DFT results

Calculations on Al4OsRu (Pmc2_1, no. 26) with LDA yield a mean density of states in a window of roughly ±0.4 eV centred on E_F of 0.391 states/eV per atom. Calculations on GaIn6 (C2/m, no. 12) with MS-PBEl yield a mean density of states in a window of roughly ±0.4 eV centred on E_F of 0.446 states/eV per atom. With r2SCAN, we obtain for a V_N (q = 0) center (next to 3 Al and 1 In) in Al3InN4 (Amm2, no. 38) (32-atom cell) a net spin magnetic moment per cell of 1 Bohr magnetons and a maximum local spin moment of 0.052 Bohr magnetons. With r²SCAN+SOC, we obtain for a Pd3Ta(100) slab (Pmmn, no. 59) (6.8 Å film) a mean density of states in a window of roughly ±0.2 eV centred on E_F of 0.438 states/eV per atom. Calculations on I substituting for Se (site 1 of 2) in TiPt2S2Se4 (P-3m1) (1 in 16) with r²SCAN+SOC yield a mean density of states in a window of roughly ±0.4 eV centred on E_F of 0.399 states/eV per atom. Calculations on spinel tin(IV) nitride (Fd-3m, no. 227) with HSE06 yield a calculated bandgap energy of 1.64 eV. As measured, Sn3N4 (Fd-3m) has a band gap of 1.6 eV (powder, soft X-ray absorption and emission spectroscopy). Calculations on Fe substituting for Si in A15 Mo3Si (Pm-3n) (1 in 8) with PBEsol yield a substitutional energy of 1.74 eV. Calculations on CuFe2S3 (Pnma) with vdW-DF-C09 yield a mean density of states in a window of roughly ±0.4 eV centred on E_F of 0.686 states/eV per atom. Calculations on an atomically thin sheet of Ge2SSe (Pmc2_1, no. 26) (4 layers) with rev-vdW-DF2 (remark: doubtful) yield an ionization energy of 4.48 eV. As measured, Ge2SSe (alloy, Pnma) has an ionisation energy of 5.6 eV (XPS). Calculations on MoS3TeW (Cm, no. 8) with LDA yield a m_e* of 0.52 m₀. With PBEsol, we obtain for Ag3CaGa3 (P2_1/m, no. 11) a lowest zone-center optical phonon frequency (negative if imaginary) of 37.60 cm^-1. Calculations on a S_O center (site 1 of 9) in breyite (calcium metasilicate) (P-1, no. 2) (1 in 36) with DD-RSH-CAM yield a calculated max. energy gap near E_F of 7.646 eV and a calculated E_gap (HOMO-LUMO) of 7.646 eV. With PBEsol, we obtain for Ir2NiSc3Sn3 (P-62m, no. 189) a bulk elastic modulus of 136 GPa. Calculations on a Ge_P center in AsPSiZn (I2_12_12_1, no. 24) (1 in 8) with PET-OMAD-S (machine-learned potential) yield a substitutional energy of 1.31 eV. With PBEsol, we obtain for a V_Cu (q = 0) center (site 3 of 5) in Cu5Pt (Cm, no. 8) (36-atom cell, Cu-rich) a ΔE_f of 1.25 eV. Calculations on a Mo2V2W(0001) slab (R-3m, no. 166) (13.3 Å film) with PBEsol yield an E_vac − E_F of 4.02 eV. With PET-OMat-S (machine-learned potential), we obtain for BiGaGe2 (I-42d, no. 122) a lowest zone-center optical phonon frequency (negative if imaginary) of 47.49 cm^-1. Calculations on a V_F (q = 0) center in F2K3NaO6P2 (P-3m1, no. 164) (42-atom cell) with LDA yield a net spin magnetic moment per cell of 1 Bohr magnetons and a maximum local spin moment of 0.594 Bohr magnetons. Calculations on BCuHgSe4Zn (C2, no. 5) with PBEsol yield a volume of 20.5 Å^3/atom. With r2SCAN, we obtain for Br4I2K2Te (C2/m, no. 12) a cell length a of 13.57 Å, a b of 7.708 Å and a c-axis length of 7.945 Å. Calculations on a V_O (q = 0) center (site 2 of 4) in Mg5O8Zn3 (P2/m, no. 10) (32-atom cell, from the pure elements) with MACE-MPA-0 (machine-learned potential) yield a ΔE_f of 5.68 eV. With PBEsol, we obtain for a V_As (q = 0) center (site 2 of 2) in Al4As3N (C2, no. 5) (48-atom cell) a mean density of states in a window of roughly ±0.4 eV centred on E_F of 0.165 states/eV per atom. Calculations on an Ag2Al4Cu3Ti(010) slab (Cm, no. 8) (6.2 Å film) with optPBE-vdW yield a mean density of states in a window of roughly ±0.2 eV centred on E_F of 0.508 states/eV per atom. Calculations on Ca substituting for Ba in BaZn5 (Cmcm) (1 in 4) with SevenNet-l3i5 (machine-learned potential) yield a substitutional energy of 0.12 eV.